Simulation summary

[G0W0 with spin-orbit coupling] orthorhombic SnSO4 (No. 62): calculated bandgap = 6.52 eV
[HSE06 hybrid DFT] RbNaZn3O4 (Cm): calculated bandgap = 2.93 eV
[r2SCAN meta-GGA] orthorhombic Tm2Ag4Zn3 (No. 69) (remark: 4f levels left out): calculated bandgap = 0.00 eV
[DD-r2SCANH with spin-orbit coupling] rhombohedral Ac2BeSnO6 (No. 148): calculated bandgap = 6.34 eV
[r2SCAN meta-GGA] rhombohedral CaMgGe2O6 (No. 146): calculated bandgap = 4.47 eV
[HSE06 hybrid DFT] hexagonal LiSrBi (No. 194): calculated bandgap = 1.13 eV
[r2SCAN+rVV10] monoclinic LiSbP2Se6 (No. 4): calculated bandgap = 1.84 eV
[HSE06 with spin-orbit coupling] tetragonal Pb2ZrTiO6 (No. 107): calculated bandgap = 3.12 eV
[HSE06 hybrid DFT] monoclinic CdSiSe2S (No. 12): calculated bandgap = 3.15 eV
[HSE06 hybrid DFT] AgCuGa2Se4 (I-4): calculated bandgap = 1.32 eV
[r2SCAN meta-GGA] triclinic Sb12B2O21 (No. 1): calculated bandgap = 2.81 eV
[r2SCAN+rVV10] monoclinic K2SnGeH6 (No. 11): calculated bandgap = 2.34 eV
[GW (G₀W₀@r2SCAN)] chalcopyrite CdGeP2 (I-42d), start: r²SCAN: calculated bandgap = 1.65 eV [lab value: band gap 1.8 eV (77 K, direct, E parallel c, photoluminescence)]
[HSE06 hybrid DFT] LuBi2O4I (P4/mmm): calculated bandgap = 2.22 eV
[HSE06 hybrid DFT] tetragonal KMnAs (No. 129): calculated bandgap = 1.87 eV
[HSE06 hybrid DFT] Zn2NBr (Pna21): calculated bandgap = 3.38 eV [lab value: band gap 3.28 eV]
[an optimally tuned hybrid with spin-orbit coupling] orthorhombic AgBiSeS (No. 36): calculated bandgap = 1.35 eV
[HSE06 hybrid DFT] orthorhombic Be(OH)2 (No. 19): calculated bandgap = 7.28 eV
[r2SCAN meta-GGA] delta-AlO(OH) (No. 31): calculated bandgap = 6.85 eV
[HSE06 hybrid DFT] spinel Si3N4: calculated bandgap = 4.76 eV [lab value: band gap 4.8 eV (c (cubic))]
[HSE06 hybrid DFT] monoclinic TiS3 (No. 11): calculated bandgap = 1.07 eV [lab value: band gap 0.9 eV (77 K, photocurrent spectroscopy)]
[HSE06 hybrid DFT] WMo2Te2O15 (P1): calculated bandgap = 2.99 eV
[r2SCAN+rVV10] trigonal CaZr2I4Cl2 (No. 164): calculated bandgap = 0.81 eV
[HSE06 hybrid DFT] rhombohedral Mg2P2Se6 (No. 148): calculated bandgap = 3.01 eV